Simulation summary

Q: What does r2SCAN with independent particles and HSE06's gap, at long wavelengths give for ZnHfN2 (P3m1) (gap: HSE06, wavelength: 589, thickness: 500)?
A: The n(0) (IPA) is 2.61 and the zero-frequency birefringence at the independent-particle level is 0.159.

Task: estimate the r2SCAN with independent particles and HSE06's gap, at long wavelengths result for NaAgTa2O6 (R3, no. 146) (gap: HSE06, wavelength: 1310, thickness: 500).
Answer: n(0) (IPA) 2.17 and zero-frequency birefringence at the independent-particle level 0.012

Task: estimate the r2SCAN+rVV10 with independent particles and HSE06's gap, at long wavelengths result for delafossite CuScO2 (R-3m, no. 166) (gap: HSE06, wavelength: 589, thickness: 500).
Answer: n(0) (IPA) 2.20 and zero-frequency birefringence at the independent-particle level 0.163

Q: What does r2SCAN+rVV10 with independent particles and HSE06's gap, at long wavelengths give for Mg6Al6As8S15 (P2/m, no. 10) (gap: HSE06, wavelength: 589, thickness: 500)?
A: The n(0) (IPA) is 2.59 and the zero-frequency birefringence at the independent-particle level is 0.261.

Q: What does r2SCAN+rVV10 with independent particles and HSE06's gap, at long wavelengths give for CuAl2Ge2As5 (C2) (gap: HSE06, wavelength: 589, thickness: 500)?
A: The n(0) (IPA) is 3.52 and the zero-frequency birefringence at the independent-particle level is 0.038.

Task: estimate the r2SCAN with independent particles and HSE06's gap, at long wavelengths result for BaTeS2 (P-421m) (gap: HSE06, wavelength: 589, thickness: 500).
Answer: n(0) (IPA) 2.73 and zero-frequency birefringence at the independent-particle level 0.004

Task: estimate the r2SCAN+rVV10 with independent particles and G0W0's gap, at long wavelengths result for Tc4O11F6 (P-1, no. 2) (gap: G0W0, wavelength: 589, thickness: 500).
Answer: n(0) (IPA) 2.20 and zero-frequency birefringence at the independent-particle level 0.295

Q: What does r2SCAN with independent particles and HSE06's gap, at long wavelengths give for rhombohedral NaAsF6 (R-3, no. 148) (gap: HSE06, wavelength: 589, thickness: 500)?
A: The n(0) (IPA) is 1.37 and the zero-frequency birefringence at the independent-particle level is 0.000.

Q: What does r2SCAN+rVV10 with independent particles and HSE06's gap, at long wavelengths give for Rb2CdF4 (I4/mmm) (gap: HSE06, wavelength: 589, thickness: 500)?
A: The n(0) (IPA) is 1.47 and the zero-frequency birefringence at the independent-particle level is 0.003.

Task: estimate the r2SCAN+rVV10 with independent particles and r2SCAN+rVV10's gap, at long wavelengths result for CsBiHgSe3 (Cmcm) (gap: own, wavelength: 2000, thickness: 500).
Answer: n(0) (IPA) 3.07 and zero-frequency birefringence at the independent-particle level 0.546

In the lab, B2O3 (amorphous) shows a refractive index of 1.463 (at 589 nm). In the lab, B2O3 (hexagonal, P3121) shows a size of the birefringence of 0.033.
Q: What does r2SCAN+rVV10 with independent particles and HSE06's gap, at long wavelengths give for B2O3 (C2, no. 5) (gap: HSE06, wavelength: 200, thickness: 500)?
A: The n(0) (IPA) is 1.50 and the zero-frequency birefringence at the independent-particle level is 0.082.

Experimentally, SnO (P4/nmm) has a refractive index of 2.78 (at 589 nm).
Q: What does r2SCAN with independent particles and HSE06's gap, at long wavelengths give for SnO (Pmc21, no. 26) (gap: HSE06, wavelength: 589, thickness: 500)?
A: The n(0) (IPA) is 2.58 and the zero-frequency birefringence at the independent-particle level is 0.214.

Task: estimate the r2SCAN with independent particles and HSE06's gap, at long wavelengths result for NaSiC2 (P-3m1, no. 164) (gap: HSE06, wavelength: 589, thickness: 500).
Answer: n(0) (IPA) 2.26 and zero-frequency birefringence at the independent-particle level 0.056

Experiment gives Na2WO4 (Fd-3m) a refractive index of 1.679 (powder, at 589 nm, grain immersion).
Task: estimate the r2SCAN+rVV10 with independent particles and HSE06's gap, at long wavelengths result for Na2WO4 (C2/c, no. 15) (gap: HSE06, wavelength: 278, thickness: 500).
Answer: n(0) (IPA) 1.90 and zero-frequency birefringence at the independent-particle level 0.086

Task: estimate the r2SCAN with independent particles and HSE06's gap, at long wavelengths result for NbSe2Cl2 (C2/m, no. 12) (gap: HSE06, wavelength: 589, thickness: 500).
Answer: n(0) (IPA) 2.49 and zero-frequency birefringence at the independent-particle level 0.221

Q: What does r2SCAN+rVV10 with independent particles and G0W0's gap, at long wavelengths give for Na2TiO3 (P21/c, no. 14) (gap: G0W0, wavelength: 278, thickness: 500)?
A: The n(0) (IPA) is 1.72 and the zero-frequency birefringence at the independent-particle level is 0.095.